First-principles data

When TiO2 (P42/mnm) is measured, the volume is 10.38 Å³/atom (diffraction).
Task: estimate the DFT-r2SCAN result for TiO2 (P63/mmc).
Answer: average volume per atom 24 Å³/atom

Task: estimate the PET-OMAD-S (machine-learned potential) result for monoclinic AgAlSiTe2Se2 (C2, #5) (C2 configuration, 33% heteroatomic pairs).
Answer: average volume per atom 27 Å³/atom

Task: estimate the AM05 result for GeSb2S4 (I-4m2).
Answer: average volume per atom 23 Å³/atom

Measurements on SO2 (Aea2) at ambient pressure find a volume of 18.45 Å³/atom (143 K, diffraction).
Q: What does HSE06+D3 give for monoclinic sulfur dioxide (P21, #4) (under 1 GPa pressure)?
A: The average volume per atom is 17 Å³/atom.

Measurements on CdTe (F-43m) find a volume of 34.01 Å³/atom (diffraction).
Task: estimate the DFT-r2SCAN result for hexagonal cadmium telluride.
Answer: average volume per atom 35 Å³/atom

Q: What does MACE-MPA-0 (machine-learned potential) give for monoclinic ordered Ge1.25Si1.75C (Pm, #6) (uniaxial strain ε = +2% along [001])?
A: The average volume per atom is 16 Å³/atom.

Q: What does DFT-PBEsol give for cubic K2NaUCl6 (Fm-3m, #225)?
A: The average volume per atom is 31 Å³/atom.

In experiments on KSnAs (P63mc), the volume is 31.21 Å³/atom (diffraction).
Q: What does PET-MAD-S 1.6 (machine-learned potential) give for KSnAs (P63mc)?
A: The average volume per atom is 31 Å³/atom.

Task: estimate the PET-OMat-S (machine-learned potential) result for cubic Pb2MgReO6 (Fm-3m, #225).
Answer: average volume per atom 13 Å³/atom

Q: What does DFT-PBEsol give for rhombohedral TiNb2Ru4Al (R-3m, #166)?
A: The average volume per atom is 15 Å³/atom.

Task: estimate the BEEF-vdW result for tetragonal Ba3GeS4 (P4/mmm, #123).
Answer: average volume per atom 31 Å³/atom

Q: What does DFT-r2SCAN give for tetragonal ordered In0.5Ga0.5As0.5Sb0.5 (P4/mmm, #123)?
A: The average volume per atom is 24 Å³/atom.

Task: estimate the r²SCAN+D3(BJ) result for orthorhombic ordered W0.75Mo0.25S2 (Imm2, #44) (under 8 GPa pressure).
Answer: average volume per atom 16 Å³/atom

Q: What does DFT-r2SCAN give for hexagonal Fe2Au3Ge (P63/mmc, #194)?
A: The average volume per atom is 17 Å³/atom.

Q: What does HSE06+D3 give for triclinic C6H14Fe2N4O4Te2 (P-1, #2)?
A: The average volume per atom is 12 Å³/atom.

Task: estimate the EAM (force field) result for monoclinic Pd4PtNi5 (C2/m, #12).
Answer: average volume per atom 13 Å³/atom